* cubic CaY2O4 [Fd-3m, #227]: r2SCAN lattice constant a 9.600 Å
* rock salt CdO, Lu_Cd, on 1 of 16 sublattice sites: r2SCAN lattice constant a 4.740 Å, mean distance from the doped site to its 6 nearest neighbours 2.269 Å, change in volume per atom 0.994 %
* cubic Pt7Cu [Fm-3m, #225], Rh_Cu, on 1 of 4 sublattice sites: r2SCAN lattice constant a 7.817 Å, mean distance from the doped site to its 12 nearest neighbours 2.778 Å, change in volume per atom 0.443 %
* monoclinic HfZrS4 [C2/m, #12]: r2SCAN+D3(BJ) lattice constant a 13.32 Å, lattice constant b 3.651 Å, lattice constant c 12.64 Å, density 4.885 g/cm³, mean distance to the nearest neighbour 2.546 Å, β of the conventional cell 118.3 °
* orthorhombic KB3H8 [Cmcm, #63]: r2SCAN (remark: doubtful) lattice constant a 7.186 Å [measured: a = 7.426, b = 8.081, c = 8.196 Å (298 K, diffraction, on the paper's own axes)]
* cubic Ru4Cu3O12 [Im-3, #204], S_O, on 1 of 24 sublattice sites: r2SCAN lattice constant a 7.368 Å, mean distance from the doped site to its 3 nearest neighbours 2.096 Å, change in volume per atom 2.561 %
* In2Ge2O7 [Fd-3m], Te substituting for O (2-fold site), 1 in 28: r2SCAN lattice constant a 9.954 Å, mean distance from the doped site to its 2 nearest neighbours 2.436 Å, change in volume per atom 6.601 %
* monoclinic In4AlAs3Sb2 [Cm, #8]: r2SCAN lattice constant a 7.573 Å, lattice constant b 4.400 Å, lattice constant c 18.13 Å, density 5.296 g/cm³, mean distance to the nearest neighbour 2.641 Å, mean distance from In to its 4 nearest neighbours 2.722 Å
* CaFeO2Cl [C2/m]: r2SCAN lattice constant a 10.04 Å, lattice constant b 3.824 Å, lattice constant c 8.774 Å, density 3.315 g/cm³, mean distance to the nearest neighbour 2.166 Å, β of the conventional cell 103.8 ° [measured: a = 9.999, b = 3.828, c = 8.712 Å (re-evaluation of earlier diffraction data in C2/m, on the paper's own axes)]
* spinel Ni2GeO4, Au_Ni, on 1 of 8 sublattice sites: r2SCAN lattice constant a 8.323 Å, mean distance from the doped site to its 6 nearest neighbours 2.264 Å, change in volume per atom 3.696 %
* monoclinic Na2Al2SSe3 [C2, #5], Sn_Al, on 1 of 8 sublattice sites: HSE06 lattice constant a 11.42 Å, lattice constant b 6.578 Å, lattice constant c 6.598 Å, mean distance from the doped site to its 4 nearest neighbours 2.654 Å, change in volume per atom 1.039 %
* Ti4Ni2O [Fd-3m], Pt substituting for Ni, 1 in 8: r2SCAN lattice constant a 11.32 Å, mean distance from the doped site to its 12 nearest neighbours 2.746 Å, change in volume per atom 1.084 %
* orthorhombic Cd3Zn5Te8 [Pmm2, #25], Bi_Te (site 5 of 6), on 1 of 16 sublattice sites: r2SCAN lattice constant a 4.374 Å, lattice constant b 8.957 Å, lattice constant c 12.70 Å, mean distance from the doped site to its 4 nearest neighbours 2.756 Å, change in volume per atom 0.238 %
* rhombohedral ZnCdTe2 [R3m, #160]: r2SCAN lattice constant a 4.470 Å, lattice constant c 22.07 Å
* rhombohedral In3AlSb4 [R3m, #160]: r2SCAN lattice constant a 4.571 Å, lattice constant c 89.51 Å
* monoclinic Zr5Ga2C3 [C2/m, #12], Ti_Zr (site 1 of 3), on 1 of 15 sublattice sites: r2SCAN lattice constant a 5.758 Å, lattice constant b 3.324 Å, lattice constant c 16.87 Å, mean distance from the doped site to its 6 nearest neighbours 2.331 Å, change in volume per atom -1.264 %